Simulation summary

crystal & space group & expt. & theory & K$_{0}$ [GPa] \\
\hline
BaLaIr & P3m1 & - & HSE06 & 21 \\
orthorhombic NbMo$_{2}$Al intermetallic & No. 40 & - & PBEsol & 216 \\
cubic barium oxide BaO & No. 216 & BaO (Fm-3m): bulk modulus = 75.4 GPa & PBEsol & 54 \\
LiCu6Ge & P-6m2 & - & MACE-MPA-0 (machine-learned potential) & 106 \\